Computed values

| crystal | symmetry | case | method | remark | average volume per atom [Å3/atom] | lab value |
|---|---|---|---|---|---|---|
| FeHfPd6 | P4/mmm | biaxial ε∥ = -1.6%, (001) plane | LDA | - | 14.2 | - |
| CdNi2Ta | P4/mmm | - | SevenNet-l3i5 (machine-learned potential) | - | 15.2 | - |
| Pd5Pt2 | C2/m | biaxial ε∥ = -1%, (001) plane | SevenNet-l3i5 (machine-learned potential) | - | 15.4 | - |
| ReS2Se2W | P3m1 | - | rev-vdW-DF2 | - | 18.9 | - |
| Ta9Cu | Cmmm | - | GAM | - | 17.9 | - |
| CsGeS5Ta | P-1 | external pressure of 3 GPa | PET-OMat-S (machine-learned potential) | - | 24.5 | - |
| CrMo4Ni | P3m1 | - | SevenNet-0 (machine-learned potential) | - | 14.3 | - |
| Hg6Mg2S5Se3 | P3m1 | biaxial ε∥ = -2.4%, (11-20) plane | MACE-MPA-0+D3(BJ) (machine-learned potential) | - | 25.9 | - |
| C5H7F2N5 | Pnma | - | r2SCAN+D3(BJ) | - | 8.8 | - |
| FO4Rb3Se | I4/mcm | - | HSE06 | - | 19.9 | - |
| Co2La6Ni | P-31m | - | SevenNet-0 (machine-learned potential) | doubtful: it relaxed to a cell whose proportions differ from the given one's by over 8% | 30.8 | - |
| Hf3PtS4Te4 | P2/m | +2% biaxial strain in the (100) plane | rev-vdW-DF2 | - | 26.4 | - |
| AuCu3-type Al3Pu | - | biaxial ε∥ = +4.5%, (001) plane | rVV10 | - | 20.5 | - |
| IrMnO4 | P2/m | biaxial ε∥ = +1%, (100) plane | rVV10 | - | 11.6 | - |
| FeO4Sb | I41md | biaxial ε∥ = +2.4%, (001) plane | HSE06 | - | 11.4 | - |
| S8SnTa2Ti | P2/m | - | r2SCAN+D3(BJ) | - | 20.6 | - |
| B1 CTa | - | - | LDA | - | 10.7 | volume = 11.04 Å³/atom (diffraction) |
| Cd2OSe | I-42d | external pressure of 2 GPa | N12 | - | 20.9 | - |
| Ti4Mn3Fe | P4/mmm | +3% biaxial strain in the (100) plane | r2SCAN | - | 13.5 | - |
| Bi2Se2Te | R3m | biaxial ε∥ = +3%, (0001) plane | CHGNet 0.3.0+D3(BJ) (machine-learned potential) | doubtful: it relaxed to a cell whose proportions differ from the given one's by over 8% | 29.5 | unstrained Bi2Se2Te (R-3m): volume = 29.43 Å³/atom (diffraction) |
| AgAsCu2S4 | Pmn21 | - | PBEsol | - | 19.1 | - |
| GeSi5 | P3m1 | - | LDA | - | 20.1 | - |
| Sn2TiO4 | P42/mbc | +4.5% biaxial strain in the (001) plane | PBEsol | - | 16.3 | - |
| NO2Zr6 | P-31m | - | OFR2 | - | 16.0 | - |
| ordered GaAs0.2Sb0.8 | I-4 | - | SevenNet-0+D3(BJ) (machine-learned potential) | - | 27.4 | - |
| IrMo6Rh | Pm-3 | - | HSE06 | - | 15.0 | - |
| IrSn | R-3m | - | LAK | - | 18.6 | IrSn (P63/mmc): volume = 19.05 Å³/atom (diffraction) |
| NbMo | Cmmm | - | r2SCAN | - | 16.7 | - |
| GeRh5 | C2/m | - | r2SCAN | - | 13.8 | - |
| Mg3N4W | C2/m | biaxial ε∥ = -0.5%, (001) plane | MACE-MPA-0 (machine-learned potential) | - | 12.7 | - |
| KTe3 | C2/m | - | r2SCAN | - | 43.3 | - |
| CdI2-type Te2Ti | - | biaxial ε∥ = -2%, (11-20) plane | r2SCAN+D3(BJ) | - | 26.2 | unstrained Te2Ti (P-3m1): volume = 26.76 Å³/atom (diffraction) |